First-principles data

Within GLLB-SC, SnTiBa2O6 in P4/mmm, no. 123 (-3% equibiaxial strain in (110)) is found to have a calculated band gap of 3.97 eV.
Within DFT-PBE, PbK2As2 in Ibam, no. 72 (lattice parameters set to K2GeAs2 values) is found to have a calculated band gap of 0.47 eV.
Within B3LYP, rhombohedral potassium niobate is found to have a calculated band gap of 4.12 eV.
Within PBEsol+D3, AuI in P63mc is found to have a calculated band gap of 0.00 eV.
MoZrSiGe in Pmmm, no. 47 (under 3 GPa) was studied in DFT (LDA), where its calculated band gap equals 0.00 eV.
WSnS4 in P-6m2 was studied in r²SCAN+rVV10 (remark: doubtful: the gap is so narrow that the bands may be crossed or inverted), where its calculated band gap equals 0.13 eV.
Measurements on GaP (P63mc) find a band gap of 2.19 eV (nanostructure, film, 10 K, photoluminescence excitation). 2H-gallium phosphide (under 2 GPa) was studied in DFT-HSE06, where its calculated band gap equals 2.19 eV.
Within DFT-HSE06, Bi2Ba2Se5 in P-3m1, no. 164 is found to have a calculated band gap of 1.03 eV.
Within DFT-HSE06, Sc2Ge2Te5 in P-3m1, no. 164 is found to have a calculated band gap of 1.02 eV.
TaTiBa2O6 in P4/mmm, no. 123 was studied in rSCAN, where its calculated band gap equals 0.00 eV.
Within DFT-HSE06, EuAgAs in P63/mmc is found to have a calculated band gap of 0.00 eV.
In experiments on unstrained Al2S3 (wurtzite), the band gap is 4.1 eV (298 K). aluminum sulfide in R-3c, no. 167 (+3% equibiaxial strain in (0001)) was studied in revPBE, where its calculated band gap equals 2.47 eV.